DFT results

## Ba₂TiPbO₆ in No. 123
PBEsol results
volume: 14 Å^3/atom

## ordered Ge₀.₇₅Si₀.₂₅ in No. 156, -1.2% strain applied along the [11̄00] axis
Tersoff (force field) results
volume: 22 Å^3/atom

## TiO₂ in No. 20
PET-OMAD-S (machine-learned potential) results
volume: 24 Å^3/atom
expt.: TiO2 (P42/mnm): volume = 10.41 Å³/atom (diffraction)

## NaScRu₂O₆ in No. 121
WC results
volume: 11 Å^3/atom